First-principles data

At the r2SCAN0 level, intermetallic TiBe12 (space group I4/mmm) shows a unit cell dimension a of 7.317 Å and a lattice parameter c of 4.123 Å. Experiment gives TiBe12 (I4/mmm) a = 7.35, c = 4.19 Å (powder diffraction).

According to optB88-vdW, alpha-Na2B4O7 has a heat of formation of -2.54 eV atom⁻¹. Experiment gives Na2B4O7 (P-1) a formation enthalpy of -3291 kJ/mol (triclinic, 298 K).

According to r2SCAN+rVV10, scandium chloride (ScCl3) (space group R-3) has a unit cell dimension a of 6.346 Å and a lattice parameter c of 17.579 Å. Experiment gives it a = 6.38, c = 17.78 Å (α-TiCl3 type, X-ray diffraction).

At the DFT (LDA) level, barium strontium titanium oxide (BaSrTi2O6) (space group Fm-3m) shows a calculated E_gap of 1.83 eV. When BaSrTi2O6 (alloy, Pm-3m) is measured, the band gap is 3.46 eV (film, optical absorption edge).

According to vdW-DF3-opt2, jadarite (NaLiHSiB3O8) has a cell volume per atom of 9.8 Å3/atom. In the lab, it shows a volume of 9.90 Å³/atom (298 K, diffraction).

At the HISS level, Li(H2SeO3)(HSeO3) (space group Pc) (on the r2SCAN structure) shows a calculated E_g (direct) of 6.70 eV. Experiment gives Li(H2SeO3)(HSeO3) (Pc) an optical gap of 4.9 eV (single crystal, 298 K, approximate value, optical absorption edge).

According to DFT (LDA), Tl3AsSe3 (space group R3m) has an aggregate shear modulus of 7.50 GPa, an E (polycrystalline average) of 20.8 GPa, a ν (polycrystalline) of 0.384, an elastic stiffness constant C11 of 38.8 GPa, an elastic stiffness constant C12 of 22.5 GPa and an elastic stiffness constant C13 of 27.2 GPa. In the lab, Tl3AsSe3 (R3m) shows a C11 of 33.9 GPa (acoustic velocity).

According to PBE+D3, cobalt antimonide (CoSb3) (space group Im-3) has a heat of formation of -0.21 eV atom⁻¹. Experimentally, it has a formation enthalpy of -67 kJ/mol (skutterudite).